DFT results

* wolframite-type InO₄V, vanadium-site niobium, substitution level 1/4: HSE06 calculated widest gap in the density of states around EF 3.335 eV, calculated energy separation between the highest filled and lowest empty states 3.335 eV
* hexagonal Gd2O3 (P-3m1), Zr substituting for Gd, 1 in 12: B1WC calculated widest gap in the density of states around EF 4.605 eV, calculated energy separation between the highest filled and lowest empty states 0.000 eV [expt.: undoped Gd2O3 (Ia-3): band gap = 5.5 eV]
* Ge₂Sc₂Se₅ (Cm), neutral vacant scandium site (site 1 of 2), simulation box of 36 atoms: r2SCAN+SOC calculated widest gap in the density of states around EF 0.856 eV, calculated energy separation between the highest filled and lowest empty states 0.000 eV
* Cd4HgZnTe6 (R3): PBEsol calculated widest gap in the density of states around EF 0.429 eV, calculated energy separation between the highest filled and lowest empty states 0.429 eV
* Na₂O₂Zn (P2₁/c), neutral interstitial oxygen, simulation box of 40 atoms: DD-RSH-CAM calculated widest gap in the density of states around EF 5.151 eV, calculated energy separation between the highest filled and lowest empty states 5.151 eV
* AlGe₂O₇Y (C2), neutral interstitial oxygen, simulation box of 33 atoms: HSE06 calculated widest gap in the density of states around EF 4.858 eV, calculated energy separation between the highest filled and lowest empty states 4.858 eV
* ilmenite-type GeMgO₃, germanium-site ruthenium, substitution level 1/8: LDA calculated widest gap in the density of states around EF 1.786 eV, calculated energy separation between the highest filled and lowest empty states 0.000 eV [expt.: undoped GeMgO3 (Pbca): optical gap = 5.68 eV (polycrystal, 295 K, diffuse reflectance)]
* Pb₄S₃Se₂Sn (Imm2), lead-site germanium (site 4 of 4), substitution level 1/12: LDA calculated widest gap in the density of states around EF 0.230 eV, calculated energy separation between the highest filled and lowest empty states 0.230 eV